First-principles data

crystal	symmetry	functional	theoretical E_g (direct) [eV]	measured
Cu2GeSe3	Cmc21	HSE06 hybrid DFT	0.933	Cu2GeSe3 (Imm2): band gap = 0.78 eV